cubic CaTiO<sub>3</sub> was studied in PBEsol, where its volume equals 11.3 Å³/atom. Experimentally, CaTiO3 (Pnma) has a volume of 11.17 Å³/atom (298 K, diffraction).

Within PET-OMat-S (machine-learned potential), Ga2TeS (R-3m) is found to have a volume of 22.3 Å³/atom.

Within PBE, AuScPb2 (Fm-3m) is found to have a volume of 24.7 Å³/atom.

HfTi<sub>2</sub>GeO<sub>8</sub> (Pmmm) was studied in SevenNet-l3i5 (machine-learned potential), where its volume equals 11.0 Å³/atom.

ordered Ba<sub>0.5</sub>Sr<sub>0.5</sub>Sb<sub>2</sub>O<sub>6</sub> (P2/m) (-0.75% biaxial strain parallel to (001)) was studied in PBE, where its volume equals 15.7 Å³/atom.

Within PBEsol, SrO (P4/nmm) is found to have a volume of 16.4 Å³/atom. When SrO (Fm-3m) is measured, the volume is 17.19 Å³/atom (298 K, diffraction).

La2AgZnSb4 (P-4m2) (-1% biaxial strain in the (001) plane) was studied in PBE, where its volume equals 26.5 Å³/atom.

ordered Ga<sub>0.5</sub>Al<sub>0.5</sub>As<sub>0.5</sub>Sb<sub>0.5</sub> (R3m) was studied in PET-OMat-S (machine-learned potential), where its volume equals 27.1 Å³/atom.

PdNi<sub>3</sub>GeSi<sub>3</sub> (Pm) was studied in BLYP, where its volume equals 14.3 Å³/atom.

alpha-ZnSO<sub>4</sub> (uniaxial strain ∥ [010]: +1.6%) was studied in PET-OMAD-S+D3(BJ) (machine-learned potential), where its volume equals 11.3 Å³/atom. Experiment gives unstrained ZnSO4 (Pnma) a volume of 11.55 Å³/atom (diffraction).

Within PBE, CrFeCuGa (P4mm) is found to have a volume of 13.1 Å³/atom.

Within PET-MAD-S 1.6 (machine-learned potential), ordered ZnSe<sub>0.5</sub>Te<sub>0.5</sub> (R3m) is found to have a volume of 25.6 Å³/atom.

Within PBEsol, AgAu<sub>3</sub>O<sub>2</sub> (R-3m) (+0.75% biaxial strain parallel to (0001)) is found to have a volume of 17.3 Å³/atom.

Within PBEsol, P<sub>2</sub>O<sub>3</sub> (P4<sub>2</sub>/mcm) is found to have a volume of 10.7 Å³/atom. Experiment gives P2O3 (P21/m) a volume of 16.60 Å³/atom (diffraction).

Within PBE, ordered Ge<sub>0.5625</sub>Si<sub>0.4375</sub> (P3m1) (+0.5% biaxial strain parallel to (10-10)) is found to have a volume of 22.3 Å³/atom.

Within LDA, Mg<sub>3</sub>PAs (Pmm2) (+3% biaxial strain parallel to (010)) is found to have a volume of 23.6 Å³/atom.